Within DFT-HSE06, rhombohedral InGaSbBi (R3m) is found to have a calculated energy gap of 0.00 eV.
In the lab, unstrained Li3N (P6/mmm) shows a band gap of 2.2 eV (300 K). α-Li3N (biaxially strained by +1% in the (0001) plane) was studied in GW (G0W0 from PBEsol), where its calculated energy gap equals 1.82 eV.
orthorhombic NbBiCa2O6 (Amm2) (constrained to the Sr2BiNbO6 lattice) was studied in r2SCAN+rVV10, where its calculated energy gap equals 3.44 eV.
Within GW (G0W0 from PBE), orthorhombic Al3InSb2As2 (Amm2) is found to have a calculated energy gap of 0.92 eV.
Within rev-vdW-DF2, tetragonal ZrHfO4 (P-4m2) is found to have a calculated energy gap of 4.26 eV.
Within HSE06+D3(BJ), a 2D slab of Bi2CdSe4 is found to have a calculated energy gap of 1.41 eV.
Experiment gives unstrained ScPO4 (I41/amd) a band gap of 7.2 eV. Within DFT-PBEsol, zircon-type ScPO4 (I41/amd) (+1.5% uniaxial deformation along [110]) is found to have a calculated energy gap of 4.64 eV.
tetragonal TaScO4 (P-4m2) was studied in GW (G0W0 from PBE), where its calculated energy gap equals 3.98 eV.
BAl2AsSb2 (P3m1) was studied in GW (G0W0 from PBE), where its calculated energy gap equals 0.57 eV.
Within DFT (LDA), orthorhombic MoTiSi4 (Amm2) ((001)-plane biaxial strain: +3%, cell clamped out of plane) is found to have a calculated energy gap of 0.00 eV.
rhombohedral Sc3Y2N5 (R-3m) (biaxially strained by -0.5% in the (0001) plane) was studied in WC, where its calculated energy gap equals 0.00 eV.
monoclinic SnSi6C (Cm) was studied in GFN1-xTB (tight binding), where its calculated energy gap equals 0.00 eV.
monoclinic Sn2SSe3 (Pm) (+1.6% uniaxial deformation along [001]) was studied in PBE+D3(BJ) (remark: doubtful: the k-points may have missed a band edge, or a crossing of bands), where its calculated energy gap equals 0.52 eV.
trigonal Sn3ZrSe8 (P-3m1) (+3% uniaxial deformation along [1-100]) was studied in DFT-PBE, where its calculated energy gap equals 0.00 eV.
A sheet of Sn2PtSSe5 (+3% biaxial strain in its plane) was studied in DFT-r2SCAN, where its calculated energy gap equals 1.42 eV.
Within DFT-PBEsol, rhombohedral Zr3HfC3N (R3m) ((0001)-plane biaxial strain: +2.4%, cell clamped out of plane) is found to have a calculated energy gap of 0.00 eV.